First-principles data

formula, symmetry, case, method, remark, result, lab value
HfSnO₄, Cmmm, -0.5% [001] uniaxial strain, PBE, -, min. optical phonon freq. at Γ (imag. as negative) 117.9 cm-1, -
alpha-cobalt, P6₃/mmc, at p = 20 GPa, PBEsol, -, a-axis length 2.400 Å; unit-cell parameter c 3.878 Å; volumetric mass density 10.11 g/cc; mean NN distance 2.383 Å; shortest Co nearest-neighbour distance 2.383 Å; distance from cobalt to the furthest atom in its first coordination sphere 2.400 Å, "Co (hcp, P63/mmc) at ambient pressure: a = 2.51 Å (298 K); Co (α, hcp, P63/mmc) at ambient pressure: density 8.9 g/cm³ (293 K)"
CuZn₂GaSe₄, R3m, +2% equibiaxial strain in (0001), r²SCAN, -, "near-Fermi-level density of states (DOS, window half-width ≈ 0.2 eV) 0.250 states/eV per atom; ΔE vs. the undeformed cell 7.181 meV atom⁻¹; average in-plane normal stress (+ tensile, − compressive) 2.447 GPa", -
CuZn₂I₆, -, nanosheet, PBE, doubtful, N(EF) 0.359 states/eV per atom; spin polarization ratio near the Fermi energy -2.00 %; highest spin moment of any atom 0.146 μ_B, -
Mg₂Cd₃HgTe₆, Cm, +1% equibiaxial strain in (100), PBE, -, distance from tellurium to the furthest atom in its first coordination sphere 2.893 Å; out-of-plane strain ε⊥ for the (100) orientation -1.323 %, -
TaWS₂Se₂, P6̄m2, +1.6% [112̄0] uniaxial strain, PBE+D3(BJ), -, volume 19.5 Å³ per atom, -
YSc2Ga3N6, C2, +0.5% biaxial strain in the (010) plane, PBEsol, -, volume 11.0 Å³ per atom, -
tetragonal magnesium orthotitanate, -, -, LDA, -, electron band mass 3.86 mₑ, -
PbZnSe2, -, "sheet, +4.5% biaxial strain in its plane", PBE, without LO-TO splitting, highest-frequency Γ mode without LO–TO splitting 197 cm-1, -
AlB₅As₆, Amm2, -, GFN1-xTB (tight binding), without LO-TO splitting, highest-frequency Γ mode without LO–TO splitting 947 cm-1, -
Ir₃Ge₇, Im3̄m, -1% [001] uniaxial strain, PBEsol, -, volume 16.3 Å³ per atom, -
WVSe₂Te₂, P6̄m2, -, rev-vdW-DF2, -, volumetric mass density 7.892 g/cc; mean NN distance 2.621 Å; a-axis length 3.410 Å; unit-cell parameter c 13.54 Å; mean bond length between the V site and its 6 nearest neighbours 2.674 Å, -
alpha2-trititanium aluminide, -, shear strain of +3.6% between the [0001] and [11̄00] directions, PET-MAD-S 1.6 (machine-learned potential), -, ΔE vs. the undeformed cell 4.059 meV atom⁻¹; stress in shear 2.173 GPa, -
A7 antimony, -, -1% equibiaxial strain in (0001), PBEsol, -, min. optical phonon freq. at Γ (imag. as negative) 99.73 cm-1, -
ScZn₂, P6/mmm, at p = 3 GPa, r²SCAN, -, a-axis length 4.273 Å; unit-cell parameter c 3.138 Å; volumetric mass density 5.881 g/cc; mean NN distance 2.619 Å; mean bond length between the Zn site and its 11 nearest neighbours 2.838 Å, -
Zr₃Se₄Te₂, P3m1, -, rVV10, -, volume 27.8 Å³ per atom, -
HgCl (mercurous chloride), Fm3̄m, -, r2SCAN+D3(BJ), doubtful, volume 25.7 Å³ per atom, HgCl (I4/mmm): volume 27.35 Å³/atom (diffraction)
shcherbinaite (vanadium pentoxide), -, -1.2% equibiaxial strain in (001), PBEsol, -, electron band mass 2.79 mₑ, -
Sn₃SSeTe, I4mm, -, PBEsol, -, formation energy from the elements -0.35 eV/atom, -
In2SeS, P-3m1, -, PET-OMAD-S+D3(BJ) (machine-learned potential), -, min. optical phonon freq. at Γ (imag. as negative) 23.37 cm-1, -
Ba2PCl, R-3m, -0.8% uniaxial strain along [11-20], PBEsol, without LO-TO splitting, highest-frequency Γ mode without LO–TO splitting 224 cm-1, -
SnGe₂Se₃, Cm, -, HSE06@PBE, -, calculated Eg^dir 0.476 eV, -
hexagonal indium nitride, -, -, r2SCAN+D4, -, volume 15.5 Å³ per atom, volume 15.39 Å³/atom (diffraction)
ordered Sn₁.₅Ge₀.₅C, I4̄m2, +0.75% [110] uniaxial strain, PBEsol, -, ΔE vs. the undeformed cell 0.342 meV atom⁻¹; uniaxial stress (tension positive) 0.755 GPa, -